Formula; Symmetry; Theory; Remark; Compressional wave velocity v_p [km/s]; v_T [km/s]; Debye temperature θ_D [K]; measured
A15 IrTi₃; -; revTPSS; -; 4.70; 1.30; 178; Debye temperature 239 K (polycrystal, calorimetric, T³ term of the low-temperature heat capacity)
galena (PbS); -; revPBE; -; 3.49; 2.01; 215; longitudinal speed of sound 3450 m/s (300 K, ultrasonic pulse-echo), transverse speed of sound 1.91 km/s (NaCl type), Debye temperature 229 K (from elastic constants)
TiRh3; Pm-3m; SCAN; -; 6.53; 3.69; 506; Debye temperature 526 K (calorimetric)
chalcopyrite SnCdP₂; -; SCAN; -; 4.76; 2.59; 290; Debye temperature 264 K (chalcopyrite)
Yb; Fm3̄m; r2SCAN+rVV10; -; 2.11; 1.17; 105; "Yb (fcc, Fm-3m): longitudinal speed of sound 1820 m/s; Yb (phase not stated): Debye temperature 120 K (low-temperature limit, approximate)"
Ga₃Fe; P4₂/mnm; BLYP; -; 4.90; 2.89; 368; Debye temperature 382 K (single crystal, calorimetric, T^3 term of heat capacity below 3 K)
orthorhombic Sb₂Se₃; Pnma; vdW-DF3-opt2; -; 2.86; 1.55; 166; Debye temperature 240 K (80 K)
Zr₂Nd₂O₇; Fd3̄m; revPBE; -; 6.59; 3.71; 505; Debye temperature 514 K (pyrochlore, powder, calorimetric, heat capacity)
hcp Ru; P63/mmc; AM05; -; 7.14; 4.17; 582; longitudinal speed of sound 6530 m/s, transverse speed of sound 3740 m/s (hcp), Debye temperature 580 K (A3)
B1 NaI; -; RPBE; -; 2.57; 1.46; 144; longitudinal speed of sound 2.731 km/s (NaCl structure, polycrystal, derived from elastic constants and density, VRH average), transverse speed of sound 1.518 km/s (NaCl structure, polycrystal, derived from elastic constants and density, VRH average), Debye temperature 164 K (rocksalt, calorimetric, low-temperature limit)
ζ-Fe2N-type V₂C; -; revPBE; -; 8.29; 4.54; 675; VC0.5 (alloy, orthorhombic, Pbcn): Debye temperature 490 K (calorimetric)
Pd₃Li₂B; P4₃32; BLYP; -; 4.42; 1.82; 251; Debye temperature 221 K (cubic, calorimetric, low-temperature fit, normal state at 7 T, heat capacity)
AlSb; F4̄3m; SCAN; -; 4.86; 2.78; 297; longitudinal speed of sound 4.91 km/s, transverse speed of sound 2.84 km/s, Debye temperature 292 K
LaPd2As2; I4/mmm; optB86b-vdW; -; 4.35; 2.12; 262; Debye temperature 261 K (calorimetric, low-temperature specific heat)
rutile SnO2; P42/mnm; DFT (PBE); -; 6.55; 3.57; 496; longitudinal speed of sound 7.05 km/s, transverse speed of sound 3.84 km/s (rutile), Debye temperature 563 K (rutile)
YNi2B2C; I4/mmm; BLYP; -; 6.57; 3.38; 499; Debye temperature 490 K (calorimetric, specific heat)
double perovskite WNiBa₂O₆; -; AM05; -; 5.46; 3.00; 424; -
chalcopyrite FeCuS₂; -; optB86b-vdW; -; 4.96; 2.21; 284; longitudinal speed of sound 4.72 km/s (tetragonal chalcopyrite, ceramic, 300 K, ultrasonic 5 MHz transducer), transverse speed of sound 2.536 km/s (tetragonal chalcopyrite, ceramic, 300 K, ultrasonic 5 MHz transducer), Debye temperature 319 K (tetragonal chalcopyrite, ceramic, 300 K, from elastic constants, derived from ultrasonic sound velocities)
erbium aluminum garnet (Al₅Er₃O₁₂); -; AM05; -; 7.12; 4.10; 616; Debye temperature 630 K
Heusler AlHfPd₂; -; LAK; -; 4.24; 1.54; 203; Debye temperature 182 K (polycrystal, calorimetric, T³ term of the low-temperature heat capacity)
NiLuC₂; Amm2; r2SCAN+D3; -; 5.94; 3.46; 505; NiLuC2 (monoclinic CDW superstructure, Cm): Debye temperature 500 K (single crystal, calorimetric, low temperature specific heat)
zinc-blende GaSb; F-43m; vdW-DF-cx; -; 4.04; 2.33; 249; longitudinal speed of sound 4.26 km/s (298 K), transverse speed of sound 2.52 km/s, Debye temperature 266 K
half-Heusler BiPtLu; F4̄3m; BEEF-vdW; -; 3.26; 1.71; 194; Debye temperature 190 K (cubic half-Heusler, calorimetric, specific heat)
bcc V; -; revTPSS; -; 6.16; 2.33; 328; longitudinal speed of sound 5.93 km/s (polycrystal, 295 K, ultrasonic interferometry), transverse speed of sound 2.785 km/s (polycrystal, ultrasonic), Debye temperature 382 K (from the low-temperature heat capacity)
rock-salt LaN; -; optB88-vdW; -; 5.69; 3.20; 400; Debye temperature 300 K (calorimetric)
rock-salt KF; -; revPBE; -; 4.33; 2.52; 300; longitudinal speed of sound 4.64 km/s (at 298 K), transverse speed of sound 2.59 km/s (at 298 K), Debye temperature 332.8 K (NaCl structure, from elastic constants, near 0 K)
NiTa2O6; P42/mnm; revPBE+D3; D3 may have made this false; 6.08; 3.17; 457; -
body-centered cubic Ba; -; vdW-DF-cx; -; 2.12; 1.26; 103; longitudinal speed of sound 2080 m/s (295 K), transverse speed of sound 1160 m/s (295 K), Debye temperature 110 K (bcc)
orthorhombic CuTe; -; AM05; -; 1.86; 1.12; 91.9; -
LiSn2As2; R-3m; PBE+D3; -; 3.63; 2.07; 240; -
CsCl-type CsI; Pm3̄m; DFT (r2SCAN); -; 2.24; 1.30; 117; longitudinal speed of sound 2.212 km/s (CsCl structure, polycrystal, derived from elastic constants and density, VRH average), transverse speed of sound 1.276 km/s (CsCl type, 286 K, Hill average of single-crystal elastic constants, ultrasonic pulse), Debye temperature 125.6 K (from elastic constants, elastic constants at 4.2 K)
NaCl-type LiH; -; r2SCAN+D3; -; 11.0; 7.54; 1236; longitudinal speed of sound 10.67 km/s (polycrystal, 298 K, 6Li isotope, ultrasound), transverse speed of sound 7.18 km/s (polycrystal, 298 K, 6Li isotope, ultrasound), Debye temperature 936 K (0 to 298 K, calorimetric, average over temperature range)